Calculated properties

compound  symmetry  theory  result  expt.
L12 FePd$_3$  Pm-3m  the RPA on formation and cohesion (on r²SCAN's orbitals)  cohesive energy in the random-phase approximation 3.98 eV per atom; ΔE$_f$^RPA -0.248 eV per atom  formation enthalpy -63.99 kJ/mol, or -0.1658 eV/atom (high-temperature direct synthesis calorimetry)
spinel ZnAl$_2$S$_4$  -  r2SCAN  rigidity modulus 51 GPa; tensile modulus 129 GPa  -
InPO4·H2O  P-1  r²SCAN+rVV10  ΔE$_f$ -1.9 eV per atom  -
Hf3ZrC4  Pm-3m  r2SCAN  mean atomic volume 13 Å³/atom  -